MgZnO2 (space group P3m1) by HSE06@PBE => computed band gap 3.46 eV; vs experiment: Mg0.5Zn0.5O (alloy): band gap 4.5 eV (film, metastable solid solution)
gold (100) (space group I4/mmm), 8.5 Å film by RPBE => average DOS within approximately ±0.2 eV of the Fermi level 0.294 states/eV per atom
chalcopyrite copper aluminum sulfide by DFT-PBE => computed largest eigenvalue gap in the neighborhood of the Fermi level 1.617 eV, computed energy gap between occupied and unoccupied states 1.617 eV; vs experiment: band gap 3.46 eV
PbCdI4 (space group P3m1), neutral Cd-on-Pb antisite, 24-atom cell by PBE+D3(BJ) => computed largest eigenvalue gap in the neighborhood of the Fermi level 1.942 eV, computed energy gap between occupied and unoccupied states 1.942 eV
lautite (CuAsS) by DFT-PBE => cell volume per atom 20.1 A^3/atom; vs experiment: volume 19.35 Å³/atom (298 K, diffraction)
perovskite barium zirconium trisulfide (100), 14.2 Å film by DFT (r2SCAN) => E_vac − E_VBM 6.14 eV
Al3Ga3As2P4 (space group Cm) by WC => directional harmonic mean hole mass ⟨1/mh*⟩⁻¹ 0.218 m0, mixing enthalpy with respect to Cm AlGaAs2 and Cm AlGaP2 1.018 meV per atom
indium(II) selenide (space group R3m), ultrathin sheet, 3 layers by PBEsol+D3(BJ) => EA 4.76 eV; vs experiment: InSe (layered, R3m): electron affinity 4.45 eV (few layers)
2H-tungsten telluride, ultrathin sheet, 3 layers by GLLB-SC => conduction-band effective mass 0.29 m0
Ag2In (11-20) (space group R3m), 7.6 Å film by MACE-MPA-0 (machine-learned potential) => surface energy γ 0.53 J m⁻²
thallium arsenic selenide (space group R3m) by DFT-PBEsol => cell volume per atom 27.7 A^3/atom; vs experiment: volume 28.50 Å³/atom (diffraction)
In2GaAs3 (space group P3m1), neutral As vacancy (next to 3 Ga and 1 In), 24-atom cell, from the pure elements by DFT-PBE => defect formation energy 2.43 eV
HfWO5 (space group Pm) by revPBE (remark: doubtful: the average over energy may be far from the value at the Fermi level itself, and can even change the other way) => average DOS within approximately ±0.4 eV of the Fermi level 0.021 states/eV per atom
ordered CdSe0.8Te0.1S0.1 (space group C222) by DFT-PBE => cell volume per atom 30.0 A^3/atom
NiZnSe2 (11-20) (space group R-3m), 5.4 Å film by DFT (LDA) => average DOS within approximately ±0.2 eV of the Fermi level 0.736 states/eV per atom
hexagonal gallium(III) nitride, Vac_N⁰ defect, under +2% of biaxial strain in the (0001) plane, 36-atom cell by DFT-PBEsol => average nearest-neighbor outward relaxation at the defect site -0.039 angstrom, maximum change in position of a host atom 0.116 angstrom
ordered Ge0.5SiSn0.5C (space group P3m1) by DFT-PBE (remark: doubtful: it includes the strain energy of another functional's geometry) => formation energy 0.52 eV atom⁻¹
Mg3Zn2HgO6 (space group C2) by DFT-PBEsol => cell parameter a 10.26 angstrom, length of lattice vector b 4.700 angstrom, unit-cell parameter c 6.555 angstrom
Zr2CN (11-20) (space group R-3m), 9.8 Å film by DFT-PBE (remark: doubtful: it includes the strain energy of another functional's geometry) => surface energy γ 3.02 J m⁻²
NaLaTe2 (10-10) (space group R-3m), 4.0 Å film by PET-OMat-S+D3(BJ) (machine-learned potential) => surface energy γ 0.68 J m⁻²
anatase hafnium dioxide (100), 6.0 Å film by DFT (r2SCAN) => EA 2.15 eV; vs experiment: HfO2 (phase not stated): electron affinity 2.7 eV
Al2O3 (space group R-3), neutral O vacancy, 40-atom cell, Al-rich by DFT-PBE => defect formation energy 1.72 eV
ordered ZnIn1.5Ga0.5Te4 (space group C2) by DFT-PBEsol => average distance from In to its 4 nearest neighbors 2.805 angstrom, average distance from Ga to its 4 nearest neighbors 2.652 angstrom
diamond-cubic Ge (space group Fd-3m) by PET-OMAD-S (machine-learned potential) => cell volume per atom 22.8 A^3/atom; vs experiment: volume 22.64 Å³/atom (298 K, diffraction)